DFT results

r2SCAN+rVV10 run on KLaTe2 in R-3m finished: V/N = 38.4 Å³ per atom; vs expt.: volume = 38.36 Å³/atom (diffraction)
r2SCAN meta-GGA run on Pb3Mg3(TeO6)(PO4)2 in P321 finished: high-frequency dielectric constant ε∞ = 3.42, refractive index = 1.85, refractive index anisotropy (Δn) = 0.046, below-bandgap Fresnel reflectance = 0.089, αe = 34.2 Å³ per formula unit, highest polar LO phonon frequency = 1102 cm⁻¹
r2SCAN+SOC run on SmMgTl in P-62m (remark: The undoped crystal's own electrons and holes change the coefficient by 10 μV/K or more up to 10²⁰ per cm³ at 300 K, up to 10²⁰ at 600 K and up to 10²¹ at 900 K, and the second set's often at heavier doping and lower temperature too. Those values, of which some even have their sign reversed, hang on the overlap, and on giving electrons and holes the same relaxation time. r2SCAN can close a real gap. In the DFT code and without spin-orbit coupling, HSE06 gives these bands no gap) finished: Seebeck coefficient S of the undoped material at 300 K = -40 μV/K, Seebeck coefficient S of the undoped material at 600 K = -35 μV/K, Seebeck coefficient S of the undoped material at 900 K = -22 μV/K
r2SCAN meta-GGA run on RuSbS in P2_1/c, evaluated at temperature T = 300 K finished: frequency below which phonons contribute 50% of κL in 100 nm grains = 94 cm⁻¹, frequency below which phonons contribute 90% of κL in 100 nm grains = 153 cm⁻¹